HSE06+D3 run on Ba2EuSbO6 [Fm-3m] finished: calculated minimum direct energy gap = 3.78 eV
PBEsol run on hexagonal chromium monohydride finished: bulk modulus B = 271 GPa; vs observed: bulk modulus = 248 GPa (298 K, DAC XRD compression)
SCAN run on B1 barium sulphide finished: shear modulus (isotropic average) = 26.0 GPa, Young's modulus of a randomly oriented polycrystal = 65.5 GPa, isotropic transverse contraction ratio = 0.258, elastic stiffness constant C11 = 101 GPa, elastic stiffness constant C12 = 17.3 GPa, elastic stiffness constant C13 = 17.3 GPa
r²SCAN0 run on spinel CdCr2S4 [Fd-3m] finished: a = 10.272 Å; vs observed: a = 10.247 Å (cubic spinel, 300 K, X-ray diffraction)